Ni₃Pt₂Co₄Fe₅ (P4mm), uniaxially strained by -3% along [001] / EAM (force field) / volume 11.4 Å³ per atom
AlCe₃ (Pm3̄m) / PET-OMat-S (machine-learned potential) / volume 25.9 Å³ per atom [expt.: AlCe3 (P63/mmc): volume 29.27 Å³/atom (diffraction)]
YCr6Ga4Al2 (Immm) / DFT-PBE / volume 14.7 Å³ per atom
SnMgO₂ (R3̄m) / SevenNet-0 (machine-learned potential) / volume 12.2 Å³ per atom
CsAuSe (Cmcm), +2.4% uniaxial strain along [100] / r2SCAN+D3(BJ) / volume 36.3 Å³ per atom [expt.: unstrained CsAuSe (Cmcm): volume 35.34 Å³/atom (diffraction)]
ZnMgSSe (P3m1) / DFT-PBEsol / volume 22.5 Å³ per atom
tellurium (Te) (Pm3̄m), pressurized to 1 GPa / DFT (LDA) / volume 30.2 Å³ per atom [expt.: Te (P3221) at ambient pressure: volume 33.77 Å³/atom (diffraction)]
rhombohedral aluminum carbide, under biaxial strain of +4.5% in the (112̄0) plane / DFT-PBEsol / volume 12.3 Å³ per atom [expt.: unstrained Al4C3 (R-3m): volume 11.42 Å³/atom (diffraction)]
Pb2Cd2SnTe5 (R3m), -0.75% biaxial strain in the (0001) plane / DFT-r2SCAN / volume 31.3 Å³ per atom
gamma-HMnO2 (P21/c) / DFT-r2SCAN (remark: not the ground state) / volume 8.4 Å³ per atom [expt.: volume 8.45 Å³/atom (diffraction)]
ordered Hf₀.₄Zr₀.₆O₂ (R3̄m) / DFT-PBE / volume 11.1 Å³ per atom
ordered Si₀.₂₅Ge₀.₇₅O₂ (P3m1) / DFT-PBE / volume 20.7 Å³ per atom
ordered Al₀.₅In₀.₅N (P3m1) / DFT-PBEsol / volume 12.1 Å³ per atom
Ga₃N₂P (P6₃mc) / AM05 / volume 14.2 Å³ per atom
TiZrBr₃Cl₃ (P31m) / PBE+D3(BJ) / volume 27.4 Å³ per atom
ordered Sn₀.₅Si₀.₅O₂ (C2), pressurized to 2 GPa / DFT-r2SCAN / volume 16.2 Å³ per atom
tausonite (strontium titanate), under biaxial strain of +2.4% in the (001) plane / DFT-PBEsol / volume 12.2 Å³ per atom [expt.: unstrained SrTiO3 (Pm-3m): volume 11.85 Å³/atom (diffraction)]
LiFeZr2O6 (Pmm2), at 8 GPa / DFT-PBEsol / volume 11.5 Å³ per atom
Al2InGaO6 (R3), at 6 GPa / r2SCAN+rVV10 / volume 9.5 Å³ per atom
ZrHfS₂Se₂ (Pm), uniaxially strained by +1.6% along [010] / PBE+D3(BJ) / volume 23.2 Å³ per atom
AlGaInN₃ (Imm2) / DFT (LDA) / volume 9.9 Å³ per atom
V2S3Se (P-6m2), P-6m2 order with 15% unlike pairs / PBE+D3(BJ) / volume 17.0 Å³ per atom
Ta₃Hf₂C₅ (R3̄m) / PET-OMat-S (machine-learned potential) / volume 11.7 Å³ per atom
Mg2GaAl3O8 (Cm), -2.4% uniaxial strain along [010] / MACE-MPA-0+D3(BJ) (machine-learned potential) / volume 10.1 Å³ per atom
TaSbO₅ (Pm) / DFT (LDA) / volume 13.5 Å³ per atom
ordered Ga₀.₅Al₀.₅Sb (P4̄m2), under biaxial strain of -3% in the (001) plane / RPBE / volume 29.8 Å³ per atom
hafnium ditelluride (HfTe₂) (P3̄m1) / DFT (LDA) / volume 27.6 Å³ per atom
Ti₃NbSi₄ (Pmmm), under biaxial strain of -2.4% in the (001) plane / DFT-PBEsol / volume 14.1 Å³ per atom
AlScIn₂O₆ (P4/mmm), pressurized to 10 GPa / DFT-PBEsol / volume 10.7 Å³ per atom
GeTiN2 (R-3m) / DFT-r2SCAN / volume 10.9 Å³ per atom
SnPbCu₂Te₅ (P3m1) / DFT (LDA) / volume 25.3 Å³ per atom
TaRuO₄ (Cmmm), pressurized to 15 GPa / SevenNet-0 (machine-learned potential) / volume 10.8 Å³ per atom